Calculated properties

According to r²SCAN+SOC, tetragonal CrPt (P4/mmm, #123) (-1% uniaxial strain parallel to [001]) has a DOS within ~0.4 eV of EF of 0.923 states/eV per atom, a maximum site-projected spin moment of 2.669 μB and a maximum absolute local orbital moment of 0.027 μB. When unstrained CrPt (CuAu (L1_0) type, P4/mmm) is measured, the ordered moment is 2.24 μB (for Cr, 298 K, neutron diffraction).
According to PET-OMAD-S (machine-learned potential), Tl2AgRhCl6 (Fm-3m) has a lowest zone-center optical phonon frequency (negative if imaginary) of -64.32 cm⁻¹.
At the DFT-PBEsol level, Fe5Co6Pb (Immm) (on the lattice of Fe5Co6Ga) shows an average nearest-neighbor distance of 2.354 angstrom and a Pb-site bond length averaged over the 8 nearest neighbours of 2.527 angstrom.
According to vdW-DF-cx, Zr4Co4AlSn (C2/m) (remark: doubtful: it includes the strain energy of another functional's geometry) has a ΔEf of -0.46 eV/atom.
At the optB88-vdW level, rhombohedral CoNiS3 (R-3, #148) shows a DOS within ~0.2 eV of EF of 0.763 states/eV per atom.
At the PBEsol+SOC level, tetragonal CoPt2Pd2 (I4/mmm, #139) shows a DOS within ~0.2 eV of EF of 1.270 states/eV per atom, a maximum site-projected spin moment of 1.901 μB and a maximum absolute local orbital moment of 0.058 μB.
According to DFT-r2SCAN, RuFeCoGa (P-42m) has a DOS within ~0.4 eV of EF of 0.616 states/eV per atom, a spin polarization near EF of -11.41 %, a maximum site-projected spin moment of 3.017 μB and a relative energy E_rel (reference: F-43m ordering) of -2.617 meV atom⁻¹.
According to DFT-HSE06, trigonal Sr2MnZnO2SeS (P3m1, #156) has a net spin moment of 0.62 μ_B/atom.
According to BEEF-vdW, Nb2Pt3 (I4/mmm) has a volume per atom of 16.4 A^3/atom.
At the DFT-PBEsol level, trigonal Ni5Cu4Ge2Sb (P3m1, #156) shows a volume per atom of 12.2 A^3/atom.
According to DFT-r2SCAN, orthorhombic Zr4In2AlGa (Cmmm, #65) (-1% (001) biaxial strain) has a volume per atom of 20.2 A^3/atom.
At the DFT-PBEsol level, Sr2Ca2AsBiO (I4mm) (-3% biaxial strain in the (110) plane) shows a volume per atom of 24.9 A^3/atom.
At the EAM (force field) level, rhombohedral Cu2Al5 (R-3m, #166) shows a volume per atom of 15.4 A^3/atom.
At the PET-OMat-S (machine-learned potential) level, Mo3TaC2N2 (R-3m) shows a Voigt–Reuss–Hill shear modulus of 69.79 GPa, a Hill Young's modulus EH of 195.1 GPa, a second-order elastic constant C11 of 489.6 GPa, a second-order elastic constant C12 of 197.7 GPa, a second-order elastic constant C13 of 274.8 GPa and a second-order elastic constant C33 of 391.0 GPa.
At the r²SCAN+D3(BJ) level, tetragonal AgH4WNSe4 (I-4, #82) shows a calculated Eg^dir of 1.716 eV.
According to rVV10, monoclinic C7H8N4Te (P21, #4) (-3% (010) biaxial strain) has a volume per atom of 10.8 A^3/atom.
At the DFT-PBEsol level, orthorhombic Pd2CoNi4 (Imm2, #44) shows a net spin moment of 0.74 μ_B/atom.
At the DFT-HSE06 level, CaFeNiSi2 (I-4m2) (-1% biaxial strain in the (001) plane) shows a volume per atom of 14.7 A^3/atom.
At the MACE-MPA-0 (machine-learned potential) level, rhombohedral MgNiC2O6 (R-3, #148) (remark: without LO-TO splitting) shows a maximum zone-center phonon frequency (no LO-TO splitting) of 1394 cm⁻¹.
According to DFT-r2SCAN, orthorhombic HfScRu (Pmmm, #47) (+0.75% uniaxial strain parallel to [010]) has a calculated electronic band gap of 0.00 eV.
At the rev-vdW-DF2 level, CGa4Cl6O (R3m) shows a ΔEf of -0.87 eV/atom.
According to HSE06+D3, C10H10O2S2 (C2/c) has a calculated Eg^dir of 4.784 eV and a hole effective mass (harmonic mean over directions) of 3.832 m_0.
At the DFT-r2SCAN level, cubic NbWMo2 (Fm-3m, #225) shows a volume per atom of 16.2 A^3/atom.
According to DFT-PBEsol, orthorhombic Pb3SnS2Se2 (Pmm2, #25) (+0.5% uniaxial strain parallel to [100]) has a calculated electronic band gap of 0.00 eV.
At the PET-OMat-S (machine-learned potential) level, LaRu2Zn2C (P4/mmm) shows a second-order elastic constant C44 of 70.32 GPa, a polycrystalline Poisson's ratio ν (Hill average) of 0.254, a polycrystalline P-wave velocity of 5.535 km s⁻¹, a transverse elastic wave velocity in the polycrystal of 3.180 km s⁻¹ and an elastic Debye temperature θD of 416.6 K.
At the CAM-B3LYP level, orthorhombic Cd8SeTe7 (Fmm2, #42) shows a calculated electronic band gap of 3.78 eV.
According to r²SCAN+rVV10, orthorhombic C3H3IO2 (Cmce, #64) (at 1 gigapascals) has a volume per atom of 12.2 A^3/atom. In experiments on C3H3IO2 (Cmce) at ambient pressure, the volume is 13.97 Å³/atom (213 K, diffraction).
At the DFT-PBEsol level, rhombohedral CsNaInBi (R3m, #160) shows a ΔEf of -0.24 eV/atom.
According to PET-OMat-S (machine-learned potential), orthorhombic Co5Mn3 (Pmm2, #25) (remark: without LO-TO splitting) has a maximum zone-center phonon frequency (no LO-TO splitting) of 278 cm⁻¹.
According to MACE-MPA-0 (machine-learned potential), tetragonal V5Ru2Fe (I4/mmm, #139) (-1% uniaxial strain parallel to [001]) has a ΔE vs. the undeformed cell of 0.994 meV atom⁻¹ and a uniaxial stress (+ tensile, − compressive) of -2.407 GPa.
According to rigid-ion Morse (force field), orthorhombic Ba2SnO4 (Fddd, #70) (remark: without LO-TO splitting) has a maximum zone-center phonon frequency (no LO-TO splitting) of 758 cm⁻¹.
According to HSEsol, monoclinic C28H14O6 (P21/c, #14) has a calculated electronic band gap of 1.01 eV.